## zinc blende AlN
GGA-PBEsol results
average lattice thermal conductivity at 300 K: 278.5 W/m·K
κ<sub>l</sub>,avg (300 K, no isotope scattering): 279.0 W/m·K
measured: AlN (P63mc): thermal conductivity = 170 W/(m K) (packaging ceramic)

## BeZnSe2 (P3m1)
PET-MAD-S 1.6 (machine-learned potential) results
average lattice thermal conductivity at 300 K: 22.43 W/m·K
κ<sub>lat</sub> ⊥ c at 300 K: 24.39 W/m·K
lattice thermal conductivity κ<sub>L</sub> along c at 300 K: 18.50 W/m·K
κ<sub>l</sub>,avg (300 K, no isotope scattering): 24.78 W/m·K

## ordered In<sub>0.25</sub>Ga<sub>0.25</sub>Al<sub>0.5</sub>Sb (#115), at 2 gigapascals
r²SCAN results
average lattice thermal conductivity at 300 K: 19.00 W/m·K
κ<sub>lat</sub> ⊥ c at 300 K: 20.76 W/m·K
lattice thermal conductivity κ<sub>L</sub> along c at 300 K: 15.47 W/m·K
κ<sub>l</sub>,avg (300 K, no isotope scattering): 19.20 W/m·K

## hexagonal LiO (P63/mmc), +1.6% biaxial strain in the (10-10) plane
r²SCAN results
average lattice thermal conductivity at 300 K: 5.831 W/m·K
κ<sub>lat</sub> ⊥ c at 300 K: 6.224 W/m·K
lattice thermal conductivity κ<sub>L</sub> along c at 300 K: 5.045 W/m·K
κ<sub>l</sub>,avg (300 K, no isotope scattering): 5.888 W/m·K

## tetragonal VLaO<sub>4</sub>
r²SCAN results
average lattice thermal conductivity at 300 K: 7.979 W/m·K
κ<sub>lat</sub> ⊥ c at 300 K: 7.097 W/m·K
lattice thermal conductivity κ<sub>L</sub> along c at 300 K: 9.743 W/m·K
κ<sub>l</sub>,avg (300 K, no isotope scattering): 7.986 W/m·K

## ScMgAlO4 (R3m)
r²SCAN results
remark: doubtful: two programs disagree under PBEsol
average lattice thermal conductivity at 300 K: 23.40 W/m·K
lattice thermal conductivity κ<sub>L</sub> along c at 300 K: 17.37 W/m·K
κ<sub>l</sub>,avg (300 K, no isotope scattering): 23.55 W/m·K
measured: ScMgAlO4 (R-3m): thermal conductivity = 4.2 W/(m K) (295 K, laser flash); ScMgAlO4 (R-3m): thermal conductivity = 6.2 W/(m K) (295 K, dc heated bar)

## ZnGaInO<sub>4</sub> (#160), +1% (0001) biaxial strain
PET-OMat-S (machine-learned potential) results
average lattice thermal conductivity at 300 K: 13.27 W/m·K
κ<sub>lat</sub> ⊥ c at 300 K: 15.46 W/m·K
lattice thermal conductivity κ<sub>L</sub> along c at 300 K: 8.883 W/m·K
κ<sub>l</sub>,avg (300 K, no isotope scattering): 13.50 W/m·K

## wurtzite ZnO
r²SCAN results
average lattice thermal conductivity at 300 K: 49.19 W/m·K
lattice thermal conductivity κ<sub>L</sub> along c at 300 K: 52.36 W/m·K
κ<sub>l</sub>,avg (300 K, no isotope scattering): 54.82 W/m·K
measured: thermal conductivity = 0.6 W/(cm K), thermal conductivity = 54 W/(m K) (single crystal, along c, 300 K)

## TiGeO4 (I-4m2), +2% biaxial strain in the (001) plane
r²SCAN results
remark: doubtful: two programs disagree under PBEsol
average lattice thermal conductivity at 300 K: 18.55 W/m·K
κ<sub>lat</sub> ⊥ c at 300 K: 19.38 W/m·K
lattice thermal conductivity κ<sub>L</sub> along c at 300 K: 16.88 W/m·K
κ<sub>l</sub>,avg (300 K, no isotope scattering): 18.82 W/m·K

## Na4BrCl3 (Pm-3m)
GGA-PBEsol results
average lattice thermal conductivity at 300 K: 2.751 W/m·K
κ<sub>l</sub>,avg (300 K, no isotope scattering): 2.763 W/m·K

## CdCaNaSb (#216)
r²SCAN results
average lattice thermal conductivity at 300 K: 0.717 W/m·K
κ<sub>l</sub>,avg (300 K, no isotope scattering): 0.720 W/m·K

## ordered InSb<sub>0.25</sub>P<sub>0.75</sub> (#215)
PET-OMAD-S (machine-learned potential) results
average lattice thermal conductivity at 300 K: 16.80 W/m·K
κ<sub>l</sub>,avg (300 K, no isotope scattering): 16.87 W/m·K

## Ga3PAsSb (Imm2)
GGA-PBEsol results
remark: doubtful
average lattice thermal conductivity at 300 K: 18.79 W/m·K
κ<sub>l</sub>,avg (300 K, no isotope scattering): 19.18 W/m·K

## ZnBeTe<sub>2</sub> (#160), +4.5% (0001) biaxial strain
r²SCAN results
average lattice thermal conductivity at 300 K: 11.62 W/m·K
κ<sub>lat</sub> ⊥ c at 300 K: 11.29 W/m·K
lattice thermal conductivity κ<sub>L</sub> along c at 300 K: 12.28 W/m·K
κ<sub>l</sub>,avg (300 K, no isotope scattering): 12.14 W/m·K

## Al<sub>2</sub>ScCu<sub>3</sub>O<sub>6</sub> (#12)
r²SCAN results
average lattice thermal conductivity at 300 K: 21.81 W/m·K
κ<sub>l</sub>,avg (300 K, no isotope scattering): 22.03 W/m·K

## GaAl4N5 (R3m), at 8 GPa
PET-OMat-S (machine-learned potential) results
average lattice thermal conductivity at 300 K: 150.2 W/m·K
κ<sub>lat</sub> ⊥ c at 300 K: 190.3 W/m·K
κ<sub>l</sub>,avg (300 K, no isotope scattering): 156.1 W/m·K